| Compound | Space group | Case | Method | Remark | Result | lab value |
|---|---|---|---|---|---|---|
| CdZn₄S₅ | R3m, no. 160 | - | PBEsol | - | calculated smallest direct gap 1.549 eV | CdZn4S5 (alloy, F-43m): band gap = 3.25 eV (film, 190 nm, optical absorption) |
| Ga₄SiGe₃O₁₄ | R3̄m, no. 166 | lattice fixed to that of In₄SiGe₃O₁₄ | PBEsol | - | calculated smallest direct gap 0.235 eV | - |
| TaFe2In | Fm-3m | - | HSE06 | - | calculated smallest direct gap 1.547 eV; shear modulus (Hill average) 147.6 GPa; Young's modulus (Hill average) 362.6 GPa; elastic constant C11 399.4 GPa; elastic constant C12 134.3 GPa; elastic constant C44 158.5 GPa | - |
| In₃AlP₂As₂ | P3m1, no. 156 | uniaxial [11̄00] strain of -3% | RS-DDH+SOC | - | calculated smallest direct gap 0.851 eV | - |
| Sr3Sc2O5Se | P4/mmm | on the lattice of Sr3Sc2O5Te | B3PW91 | - | calculated smallest direct gap 4.319 eV | - |
| RbK₂ReO₄ | I4̄, no. 82 | - | HSE06 | - | calculated smallest direct gap 3.520 eV | - |
| B₂CSe | I4̄2d, no. 122 | - | HSEsol | - | calculated smallest direct gap 1.496 eV | - |
| MgCdS₂ | R3̄m, no. 166 | - | DD-PBE0 | - | calculated smallest direct gap 2.715 eV | - |
| CuBC₄N₄ (copper(I) tetracyanoborate) | P4̄3m, no. 215 | -2.4% isotropic strain within the (111) plane | HSE06 | - | calculated smallest direct gap 4.935 eV | - |
| GaAl₂P₃ | I4̄m2, no. 119 | - | SOGGA11-X | doubtful: the pseudopotential, basis or grid may have caused an error | calculated smallest direct gap 4.345 eV | - |
| Na4CaSb2 | R-3m | - | HSE06 | - | calculated smallest direct gap 1.344 eV; hole mass (harmonic mean over directions) 0.474 m_e | - |
| stannite Cu₂CdSiTe₄ | I4̄2m, no. 121 | uniaxial [100] strain of -2% | sX-LDA | - | calculated smallest direct gap 1.272 eV | - |